Crystal, Symmetry, Case, Method, Remark, Result, experiment
PbHgSSe, P4/mmm, -, PBEsol, -, atomic volume 24.2 Å3/atom, -
In2PSb, P3m1, -, r2SCAN+D4, -, density of states within about 0.2 eV of the Fermi energy 0.025 states/eV per atom, -
ordered In0.5Ga0.5S, #187, -, MACE-MPA-0+D3(BJ) (machine-learned potential), -, atomic volume 24.1 Å3/atom, -
ordered Sc0.8In0.2N, #139, -0.75% isotropic strain within the (001) plane, mBJ, -, theoretical bandgap energy 1.23 eV, -
tetragonal barium titanate, -, +1% isotropic strain within the (001) plane, rigid-ion Morse (force field), doubtful, atomic volume 12.9 Å3/atom, unstrained BaTiO3 (P4mm): volume 12.86 Å³/atom (diffraction)
BaPb2C2O6F2, R-3m, "-2.25% biaxial strain in the (10-10) plane, other dimensions held", HSE06@PBE, -, theoretical minimum direct band gap 5.238 eV, -
Ru4GeSi3, R3, -, r2SCAN, -, atomic volume 13.4 Å3/atom, -
silver gold selenide (AgAu3Se2), #166, -, PBE, -, formation enthalpy 0.09 eV per atom, -
ZrHf3Si4, Cmc21, Cmc21 order with 50% unlike pairs, PBEsol, -, theoretical bandgap energy 0.00 eV, -
YAl2BN4, Pm, -, PBEsol, doubtful, direction-averaged hole mass m_h (harmonic mean) 1.092 m_e, -
ordered CuSe0.5Te0.5, #187, [0001] axis strained uniaxially by +1.6%, PET-OMAD-S (machine-learned potential), without LO-TO splitting, maximum zone-center phonon frequency (no LO-TO splitting) 177 cm⁻¹, -
cubic SrTiO3, Pm-3m, +1% biaxial strain in the (110) plane, PET-OMat-S (machine-learned potential), -, E_strain 2.599 meV atom⁻¹; mean in-plane normal stress in the tension-positive convention 3.345 GPa, -
indium gallium aluminum phosphide (InGaAl2P4), #160, -, LDA, -, direction-averaged hole mass m_h (harmonic mean) 0.337 m_e, -
strontium barium hafnium oxide (SrBaHf2O6), #123, -, PBEsol+U, -, conduction-band effective mass 0.48 m_e, -
MnPd, Pm-3m, -, PBE, not the ground state, atomic volume 15.4 Å3/atom, volume 15.63 Å³/atom (diffraction)
ordered In0.75Al0.25N, #156, with the lattice vectors of Ga3AlN4, PBE, -, theoretical minimum direct band gap 0.742 eV, -
TiAsCl, #156, "(0001)-plane biaxial strain: +3%, cell clamped out of plane", PBE+D3(BJ), -, softest optical mode frequency at q = 0 (negative if unstable) 130.2 cm⁻¹, -
Ti-W-Rh compound TiWRh2, #123, -, PBEsol, -, atomic volume 14.4 Å3/atom, -
Hg3ZnSe2TeS, Pm, -1% biaxial strain in the (001) plane, AM05, -, E_strain 1.350 meV atom⁻¹; mean in-plane normal stress in the tension-positive convention -0.776 GPa, -
ordered Mg0.25Zn0.75S, #156, -1.5% isotropic strain within the (0001) plane, PET-OMat-S (machine-learned potential), without LO-TO splitting, maximum zone-center phonon frequency (no LO-TO splitting) 390 cm⁻¹, -
yttrium indium nitride (Y2InN3), #139, -, LDA, -, theoretical bandgap energy 0.58 eV, -
thorium iron selenide (ThFeSe3), #63, -, PBEsol, -, "mass density 8.915 g cm⁻³; average nearest-neighbor distance 2.547 Å; unit cell dimension a 3.921 Å; b-axis lattice constant 10.83 Å; lattice constant c 9.210 Å; ⟨d_NN⟩ (Fe site, 6-fold coordination) 2.446 Å", -
Ga6N3P2As, #156, -1.2% isotropic strain within the (0001) plane, revTPSS, -, density of states within about 0.4 eV of the Fermi energy 0.079 states/eV per atom, -
InSbSeTe2, -, ultrathin sheet, HSE06, -, theoretical bandgap energy 0.61 eV, -
InScAl2N4, R-3m, -, PBEsol, -, theoretical minimum direct band gap 2.306 eV, -
PdCuAl2, P-3m1, -, PBE, -, density of states within about 0.2 eV of the Fermi energy 0.442 states/eV per atom; mean Fermi speed 8.494 10⁵ m/s, -
Sn3S5Se, #156, -, PBE+D3(BJ), -, direction-averaged hole mass m_h (harmonic mean) 0.548 m_e; Hill shear modulus 22.55 GPa; Young's modulus E in the Hill approximation 55.81 GPa; elastic stiffness c11 121.6 GPa; elastic stiffness c12 32.25 GPa, -
rutile-type zirconia, -, -2.4% isotropic strain within the (100) plane, PBE, -, theoretical bandgap energy 3.53 eV, unstrained ZrO2 (phase not stated): band gap 5.8 eV
zirconium diselenide, #194, -, LDA, doubtful, density of states within about 0.2 eV of the Fermi energy 0.270 states/eV per atom, -
Ni-Fe compound NiFe, #166, +1.5% isotropic strain within the (0001) plane, EAM (force field), -, atomic volume 11.5 Å3/atom, unstrained NiFe (P4/mmm): volume 11.49 Å³/atom (diffraction)
ordered Sc0.5Ga0.5N, #166, -, r2SCAN0, -, theoretical bandgap energy 3.68 eV, -
cubic cadmium telluride, -, [001] axis strained uniaxially by -1%, PBE, -, E_strain 0.225 meV atom⁻¹; uniaxial normal stress (compression negative) -0.192 GPa, -